When a neutral Zn vacancy (site 2 of 3) in Zn3AsCl3 in Pm (28-atom cell) is calculated with GW (G₀W₀@HSE06), the computed widest gap near the Fermi level is 2.973 eV and the computed gap between filled and empty levels is 2.973 eV.
Experimentally, undoped Sb2SeTe2 (R-3m) has a band gap of 0.34 eV (296 K, optical transmission). We ran HSE06+D3(BJ) on Bi substituting for Se in tetradymite-type Sb2SeTe2 in R-3m (1 in 7) and found that its computed widest gap near the Fermi level is 0.308 eV and its computed gap between filled and empty levels is 0.000 eV.
When a neutral Na-on-Ag antisite in NaAgF2 in P63/mmc (32-atom cell) is calculated with GW (G₀W₀@HSE06), the computed widest gap near the Fermi level is 5.194 eV and the computed gap between filled and empty levels is 5.194 eV.
We ran r2SCANh on Ir substituting for Co in CoPO4 in Pnma (1 in 8) (remark: not the ground state; doubtful) and found that its computed widest gap near the Fermi level is 0.791 eV, its net spin moment of the cell is 26 μB and its largest spin moment on one atom is 3.173 μB.